Formula	Symmetry	Case	Method	Remark	Result	measured
TaGa3	I4/mmm	(100) surface, 9.5 Å film	DFT (PBE)	-	density of states within about 0.2 eV of the Fermi energy 0.429 states/eV per atom	-
MnSe	-	(001)-oriented film, about 8 Å thick, with Ni for the outermost Mn	DFT (PBEsol)	-	average distance from each atom to its closest neighbor 2.393 Å; height difference Δz between the highest and lowest atoms 4.937 Å; substituent–host nearest-neighbor distance in the film 2.318 Å	-
HfSn$_2$GeO$_8$	#10	-	SevenNet-l3i5 (machine-learned potential)	-	VRH shear modulus G 92.20 GPa; Hill-averaged Young's modulus 237.9 GPa; Poisson's ratio (Voigt–Reuss–Hill average) 0.290; longitudinal sound velocity v$_l$ (polycrystalline) 6.605 km s⁻¹; v$_t$ (polycrystal) 3.591 km s⁻¹; Debye temperature (elastic) 522.0 K	-
(1 1 0) c-BN surface	-	7.7 Å film	HSE06@PBE	-	computed E$_g$ (direct) 4.647 eV	BN (hexagonal (layered), P63/mmc): smallest direct gap 6.42 eV (film, 300 K, photocurrent excitation spectroscopy)
NaLiPtH$_4$	#119	-	PW91	doubtful	directional harmonic mean hole mass ⟨1/m$_h$*⟩⁻¹ 1.904 m_e	-
ordered W$_{0.5}$Mo$_{0.5}$Se$_2$	#59	atomically thin sheet, 1 layer	DFT (PBE)	-	EA 3.65 eV	-
ordered InSe$_{0.5}$S$_{0.5}$	#160	atomically thin sheet, 2 layers	DFT-LDA	doubtful	ionization potential 6.02 eV	-
InGa$_2$N$_3$	#8	$\mathrm{Vac_{Ga}}^{0}$ (site 1 of 4), 24-atom cell	DFT (PBE)	-	total magnetization of the cell 2.999 Bohr magnetons; largest local magnetic moment (spin contribution) 0.837 Bohr magnetons	-
Si$_4$GeC$_3$	#215	-	DFT (PBEsol)	-	a-axis length 4.655 Å	-
WGeSi	#107	$\mathrm{Sn_{Ge}}$, 1 in 9	PET-OMat-S (machine-learned potential)	-	substitutional energy 1.16 eV	-
Sc$_6$Al$_3$InN$_{10}$	#6	-	DFT (PBEsol)	-	density 4.792 g cm⁻³; average distance from each atom to its closest neighbor 2.155 Å; a-axis length 5.388 Å; b-axis length 3.108 Å; cell length c 12.65 Å; β angle of the conventional unit cell 98.05 °	-
ordered InP$_{0.5}$As$_{0.5}$	#115	$\mathrm{In_{As}}^{0}$, 32-atom cell, from the pure elements	DFT (PBE)	-	ΔE$_f$ 2.31 eV	-